Calculated properties

- Cu<sub>2</sub>Ge (space group Pnma, no. 62): anisotropic Eliashberg theory in r²SCAN superconducting temperature by anisotropic Eliashberg theory in r2SCAN 1.5 K
- LaZn<sub>2</sub> (space group Imma, no. 74): anisotropic Eliashberg theory in r²SCAN superconducting temperature by anisotropic Eliashberg theory in r2SCAN 6.2 K
- PdAu3Be4 (space group Im-3m): anisotropic Eliashberg theory in r²SCAN superconducting temperature by anisotropic Eliashberg theory in r2SCAN 2.9 K
- TiNb<sub>2</sub>C<sub>3</sub> (space group I4/mmm, no. 139): anisotropic Eliashberg theory in r²SCAN superconducting temperature by anisotropic Eliashberg theory in r2SCAN 8.5 K
- RaHg (space group Cmcm): anisotropic Eliashberg theory in r²SCAN superconducting temperature by anisotropic Eliashberg theory in r2SCAN 0.4 K
- LiCu<sub>2</sub>Ge (space group Fm-3m, no. 225): anisotropic Eliashberg theory in r²SCAN superconducting temperature by anisotropic Eliashberg theory in r2SCAN 0.2 K
- Pm<sub>3</sub>Pd<sub>20</sub>P<sub>6</sub> (space group Fm-3m, no. 225): anisotropic Eliashberg theory in r²SCAN superconducting temperature by anisotropic Eliashberg theory in r2SCAN 1.3 K
- HfNb<sub>6</sub>Mo<sub>5</sub> (space group P3m1, no. 156): anisotropic Eliashberg theory in r²SCAN superconducting temperature by anisotropic Eliashberg theory in r2SCAN 3.9 K
- Sm<sub>3</sub>Bi<sub>4</sub> (space group P4/nmm, no. 129): anisotropic Eliashberg theory in r²SCAN superconducting temperature by anisotropic Eliashberg theory in r2SCAN 6.2 K
- ScWC<sub>2</sub> (space group R-3m, no. 166): anisotropic Eliashberg theory in r²SCAN superconducting temperature by anisotropic Eliashberg theory in r2SCAN 17.3 K
- ZrTi<sub>5</sub>C<sub>3</sub> (space group C2/m, no. 12): anisotropic Eliashberg theory in r²SCAN superconducting temperature by anisotropic Eliashberg theory in r2SCAN 0.4 K
- SrNi2P2 (space group I4/mmm): anisotropic Eliashberg theory in r²SCAN superconducting temperature by anisotropic Eliashberg theory in r2SCAN 3.0 K; vs lab value: SrNi2P2 (Immm): superconducting temperature 1.4 K
- ordered Hf<sub>0.5</sub>Zr<sub>0.5</sub>N (space group I4<sub>1</sub>/amd, no. 141): anisotropic Eliashberg theory in r²SCAN superconducting temperature by anisotropic Eliashberg theory in r2SCAN 12.8 K
- HfTa<sub>5</sub>C<sub>5</sub> (space group C2/m, no. 12): anisotropic Eliashberg theory in r²SCAN superconducting temperature by anisotropic Eliashberg theory in r2SCAN 1.1 K
- Ti<sub>3</sub>Mo<sub>4</sub>C<sub>7</sub> (space group R-3m, no. 166): anisotropic Eliashberg theory in r²SCAN superconducting temperature by anisotropic Eliashberg theory in r2SCAN 0.0 K
- Ti<sub>4</sub>N<sub>3</sub> (space group I4/mmm, no. 139): anisotropic Eliashberg theory in r²SCAN superconducting temperature by anisotropic Eliashberg theory in r2SCAN 4.4 K